{"compound": "ZnGa2S4", "system": "(101) film, about 9 Å thick (on the ordered crystal's own axes)", "method": "DFT-PBE", "ionization potential [eV]": 6.26}
{"compound": "Ce₂TeI₂", "space_group": "R3̄m", "method": "LDA (VWN)", "magnetization M [μ_B/atom]": 0.45}
{"compound": "Fe2RuCo3Ni6", "space_group": "Cm", "method": "WC", "magnetization M [μ_B/atom]": 0.96}
{"compound": "Li₂HfF₆", "space_group": "P3̄1m", "method": "DFT-PBE", "unit-cell edge length a [Å]": 5.045, "cell length c [Å]": 4.683, "theoretical density [g/cm3]": 4.927, "nearest-neighbor distance averaged over all atoms [Å]": 2.032, "shortest interatomic distance d_min [Å]": 2.025, "measured": "a = 4.969, c = 4.637 Å (Li2ZrF6 type)"}
{"compound": "SnCuO₂", "space_group": "Pm", "method": "WC", "D(E) averaged from about 0.4 eV below to about 0.4 eV above EF [states/eV per atom]": 0.387}
{"compound": "TaTi3Si2Ge2", "space_group": "Pmmm", "system": "neutral Ti-on-Ta antisite, 32-atom cell", "method": "DFT-r2SCAN", "D(E) averaged from about 0.4 eV below to about 0.4 eV above EF [states/eV per atom]": 0.541}
{"compound": "GaAl₃As₃Bi", "space_group": "R3m", "system": "neutral missing Al atom (next to 1 As and 3 Bi), 32 atoms per supercell", "method": "DFT-r2SCAN", "average outward relaxation of the first-neighbor shell around the defect [Å]": -0.296, "maximum atomic displacement in the host lattice [Å]": 0.360}
{"compound": "orthorhombic tridymite (SiO₂)", "space_group": "C222₁", "system": "(110)-oriented surface, 13.2 Å thick film", "method": "DFT-r2SCAN", "CBM depth below vacuum [eV]": 4.65, "measured": "SiO2 (amorphous): electron affinity 0.9 eV (298 K)"}
{"compound": "wurtzite AlAs", "space_group": "P63mc", "system": "Ge substituting for Al, 1 in 18", "method": "DFT-r2SCAN", "remark": "doubtful", "total magnetization of the cell [μB]": 0.497, "maximum spin magnetic moment on a single atom [μB]": 0.063}
{"compound": "W", "system": "(110)-cut slab, ~9 Å thick, outermost W replaced by In", "method": "LDA+SOC", "calculated bandgap [eV]": 0.00}
{"compound": "NiMoP₂(101̄0) surface", "space_group": "P6₃/mmc", "system": "14.5 Å thick film", "method": "optB88-vdW", "D(E) averaged from about 0.2 eV below to about 0.2 eV above EF [states/eV per atom]": 0.449}
{"compound": "CoCuAl2", "space_group": "Cmmm", "system": "Li substituting for Cu (next to 6 Al and 4 Co), 1 in 9", "method": "PET-OMat-S (machine-learned potential)", "energy of substitution [eV]": 0.66}
{"compound": "RuCoNi", "space_group": "P3m1", "system": "(11-20) surface, 5.2 Å film", "method": "DFT-PBE", "calculated bandgap [eV]": 0.00}
{"compound": "L10 CoNi(110) surface", "system": "10.3 Å thick film", "method": "DFT-PBEsol", "nearest-neighbor distance averaged over all atoms [Å]": 2.386, "height difference between the highest and lowest nuclei in the film [Å]": 8.504, "shortest interatomic distance d_min [Å]": 2.363}
{"compound": "Mg2SiGeO6", "space_group": "Cm", "method": "RPBE", "V/N [A^3/atom]": 11.3}
{"compound": "rock-salt NaBr", "space_group": "Fm-3m", "system": "Te substituting for Br, 1 in 16", "method": "DFT-PBE", "energy of substitution [eV]": 3.32}
{"compound": "MgF₂", "system": "(100)-cut slab, ~9 Å thick, outermost F replaced by Cl", "method": "DFT-PBEsol", "calculated bandgap [eV]": 3.17}
{"compound": "GaAlNP(112̄0) surface", "space_group": "P3m1", "system": "3.5 Å thick film", "method": "LAK", "ionization potential [eV]": 5.88}
{"compound": "SrCaPCl", "space_group": "P4/mmm", "method": "rSCAN", "remark": "doubtful: it includes the strain energy of another functional's geometry", "E_f [eV atom⁻¹]": -1.82}
{"compound": "In₃Al₂P₂As₃(112̄0) surface", "space_group": "R3m", "system": "4.1 Å thick film", "method": "DFT-PBEsol", "surface energy γ [J/m^2]": 0.56}
{"compound": "chalcostibite CuSbS₂", "method": "DFT-PBE", "unit-cell edge length a [Å]": 6.135, "b lattice parameter [Å]": 3.833, "cell length c [Å]": 14.49, "theoretical density [g/cm3]": 4.863, "nearest-neighbor distance averaged over all atoms [Å]": 2.353, "shortest interatomic distance d_min [Å]": 2.299, "measured": "a = 6.016, b = 3.797, c = 14.499 Å (powder XRD, on the paper's own axes), density 4.95 g/cm³ (chalcostibite)"}
{"compound": "AgPt₃Au₂(100) surface", "space_group": "C2", "system": "7.0 Å thick film", "method": "DFT-r2SCAN", "nearest-neighbor distance averaged over all atoms [Å]": 2.756, "height difference between the highest and lowest nuclei in the film [Å]": 4.953, "shortest interatomic distance d_min [Å]": 2.673}
{"compound": "B2 RuAl", "system": "neutral missing Ru atom, 32 atoms per supercell", "method": "DFT-PBE", "D(E) averaged from about 0.4 eV below to about 0.4 eV above EF [states/eV per atom]": 0.741}
{"compound": "Cu3In2AlO6", "space_group": "C2/m", "method": "DFT-PBEsol", "electron effective mass m* [m0]": 0.53}